DFT results

CGe3 [Imm2, no. 44] by PET-OMat-S (machine-learned potential) → V/N 18 Å^3/atom
Na2O6SiTe [R3, no. 146] by r2SCAN+rVV10 → V/N 11 Å^3/atom
BrI3Mg2 [Pm, no. 6], +1.5% uniaxial strain along [010] by MACE-MPA-0+D3(BJ) (machine-learned potential) → V/N 33 Å^3/atom
intermetallic RuCuAl6 [Fm-3m, no. 225] by SCAN → V/N 14 Å^3/atom
ClCsHORb [P1, no. 1], +1.5% biaxial strain in the (001) plane by GAM → V/N 29 Å^3/atom
SrAuCuGe2 (strontium gold copper germanide) [I-4m2, no. 119] by r2SCAN → V/N 20 Å^3/atom
intermetallic TiRu5 [Cmmm, no. 65] by BEEF-vdW → V/N 14 Å^3/atom
In3AlSb3As [Cm] by r2SCAN → V/N 32 Å^3/atom
Se5TeTi2 [Pm, no. 6] by HSE06+D3(BJ) → V/N 21 Å^3/atom
Al2As5B2Ga [R3m, no. 160] by PET-MAD-S 1.6 (machine-learned potential) → V/N 19 Å^3/atom
intermetallic PdNi2Zn [P4/mmm, no. 123] by MACE-MPA-0 (machine-learned potential) → V/N 13 Å^3/atom
La5YO9 [P3m1] by r2SCAN+rVV10 → V/N 16 Å^3/atom
C3N6Y2 [C2/m, no. 12] by r2SCAN → V/N 13 Å^3/atom
TlInTeS4 [I-4] by PBEsol → V/N 26 Å^3/atom
CoAu2CuSn2 [Immm] by PBEsol (remark: not the ground state) → V/N 17 Å^3/atom
CsLiO4S [F-43m, no. 216] by vdW-DF2 → V/N 18 Å^3/atom; vs lab value: CsLiO4S (Pnma): volume = 16.19 Å³/atom (diffraction)
Hg2STe [P-4m2, no. 115], +1% biaxial strain in the (001) plane by CHGNet 0.3.0 (machine-learned potential) → V/N 32 Å^3/atom
Zr2AlB6 (zirconium aluminum boride) [R-3m, no. 166] by LDA → V/N 9 Å^3/atom
CdMg5S4Te2 [P3m1] by r2SCAN → V/N 27 Å^3/atom
CdMgSSe2TeZn2 [Pm, no. 6] by PBEsol+D3(BJ) → V/N 24 Å^3/atom
intermetallic TiRhCuSn [F-43m, no. 216] by BEEF-vdW → V/N 16 Å^3/atom
intermetallic HfRuCoGa [F-43m, no. 216] by HSEsol → V/N 14 Å^3/atom
intermetallic Hf2Au3Zn [P4mm, no. 99] by r2SCAN+D3(BJ) → V/N 18 Å^3/atom
BIn4Sb5 [Imm2, no. 44], -0.5% biaxial strain in the (001) plane by HSE03 → V/N 31 Å^3/atom
YSc2GaN4 (yttrium scandium gallium nitride) [Cmmm, no. 65], -2.4% biaxial strain in the (001) plane by PET-OMat-S (machine-learned potential) → V/N 12 Å^3/atom
intermetallic LaAu [Cmcm, no. 63] by vdW-DF-cx → V/N 27 Å^3/atom
HfS (hafnium sulfide) [I41md, no. 109] by PBEsol → V/N 17 Å^3/atom
intermetallic Ti2W2Ru [I4/mmm, no. 139] by mBEEF → V/N 15 Å^3/atom
AlAsGaSb [Pmm2, no. 25], -1.6% biaxial strain in the (001) plane by PBEsol → V/N 25 Å^3/atom
Ti2VMoSi4 (titanium vanadium molybdenum silicide) [Pmm2, no. 25] by PBEsol → V/N 14 Å^3/atom
KLaSe2 (potassium lanthanum selenide) [R-3m, no. 166] by r2SCAN → V/N 32 Å^3/atom
B7N4P3 [I-4m2, no. 119] by PET-OMat-S (machine-learned potential) → V/N 8 Å^3/atom